With HISS, we obtain for TiO2-II (Pbcn) (+5.4% shear, axes [001] and [100]) a computed smallest direct gap of 4.985 eV. When unstrained TiO2 (anatase, I41/amd) is measured, the smallest direct gap is 3.5 eV.
With DFT (PBEsol), we obtain for InBr (Fm-3m) a computed smallest direct gap of 0.804 eV. In experiments on InBr (Cmcm), the smallest direct gap is 2.33 eV (2 K, polarised reflection).